Calculated properties

palladium diantimonide (PdSb<sub>2</sub>) (space group I4/mmm, no. 139) was studied in r2SCAN meta-GGA, where its density equals 7.92 g/cm³, its energy above competing phases equals 202 meV/atom, its cohesive energy equals 3.21 eV/atom and its states at Fermi level equals 0.31 per eV per atom. When PdSb2 (pyrite, Pa-3) is measured, the density is 8.625 g/cm³ (298 K).
SFWO (Sr<sub>2</sub>FeWO<sub>6</sub>) (space group I4, no. 79) was studied in r2SCAN+U, where its net moment equals 0.00 μB per atom.
Within PBEsol+DMFT at 600 K with a fixed double counting, paramagnetic, Mn2BiSb (space group P-3m1) (double counting: fixed, kelvin: 600) is found to have a paramagnet's gap by DMFT of 0.0 eV, a paramagnet's largest lasting local moment along one axis by DMFT of 3.5 μB and a largest instantaneous local moment along one axis by DMFT of 3.67 μB.
ordered LiGa<sub>0.5</sub>Al<sub>0.5</sub>S<sub>2</sub> (space group I-4, no. 82) was studied in HSEsol, where its calculated least direct gap equals 4.39 eV and its density equals 2.54 g/cm³.
CaBeSiO<sub>4</sub> (space group I-4, no. 82) was studied in r2SCAN meta-GGA, where its volume equals 11.5 Å³ per atom.
Within r2SCAN meta-GGA, C15 ScAl<sub>2</sub> (space group Fd-3m, no. 227) is found to have a volume of 17.9 Å³ per atom.
U2Pt (space group Pnma) was studied in r2SCAN meta-GGA, where its calculated band gap equals 0.00 eV.
Within r2SCAN+U, CsCo2F7 (space group Pmc21) is found to have a net moment of 0.00 μB per atom.
Within r2SCAN meta-GGA, CaHgO<sub>2</sub> (space group R-3m, no. 166) is found to have a volume of 17.2 Å³ per atom.
Within rev-vdW-DF2, Rb<sub>2</sub>(N<sub>3</sub>)I (space group P4/mbm, no. 127) is found to have a net moment of 0.00 μB per atom.
LiMgIr<sub>2</sub>As (space group Cc, no. 9) was studied in r2SCAN meta-GGA, where its shear modulus equals 35 GPa and its Young's modulus equals 95 GPa.
SrNi<sub>2</sub>F<sub>6</sub> (space group I-42m, no. 121) was studied in r2SCAN+U, where its energy of formation equals -2.90 eV per atom.
Lu<sub>2</sub>AgNbO<sub>6</sub> (space group R3, no. 146) was studied in HSE06 hybrid DFT, where its net moment equals 0.00 μB per atom.
Within r2SCAN meta-GGA, Ba2Nb5O9 (space group P4/mmm) is found to have a shear modulus of 115 GPa and a Young's modulus of 289 GPa.
Within r2SCAN meta-GGA, BaAu2 (space group P6/mmm) is found to have a volume of 28.4 Å³ per atom. In experiments on it, the volume is 27.44 Å³/atom (diffraction).
Within G₀W₀@r2SCAN (with r2SCAN's spin-orbit coupling added), zinc-blende cadmium(II) telluride is found to have a calculated excess of the least direct gap over the band gap by G0W0 with spin-orbit coupling of 0.00 eV.
EuPt<sub>4</sub>B (space group P6/mmm, no. 191) was studied in GGA-PBE, where its density equals 15.54 g/cm³, its energy above competing phases equals -43 meV/atom, its cohesive energy equals 5.76 eV/atom and its states at Fermi level equals 1.21 per eV per atom.
Within r2SCAN+U+rVV10, CsMo<sub>2</sub>I<sub>2</sub>Br<sub>5</sub> (space group I4<sub>1</sub>/amd, no. 141) is found to have an energy above competing phases of 82 meV/atom.
Within r2SCAN meta-GGA, PbFCl-type calcium fluoride bromide is found to have an energy of formation of -3.30 eV per atom.
Hg<sub>3</sub>IBr<sub>5</sub> (space group Cc, no. 9) was studied in HSE06 hybrid DFT, where its calculated least direct gap equals 3.05 eV.
ordered In<sub>0.75</sub>Ga<sub>0.25</sub>P (space group Pmn2<sub>1</sub>, no. 31) was studied in r2SCAN meta-GGA, where its volume equals 24.3 Å³ per atom.
Within HSE06 hybrid DFT, ThTeSe (space group R-3m, no. 166) is found to have a calculated band gap of 2.35 eV.
Ho3Mg3PdIn2 (space group P-62m) was studied in r2SCAN meta-GGA (remark: 4f moments left out), where its net moment equals 0.00 μB per atom.
Within r2SCAN+U+rVV10, CsMnCl<sub>4</sub> (space group P4/mbm, no. 127) is found to have a density of 3.04 g/cm³ and an energy above competing phases of 88 meV/atom.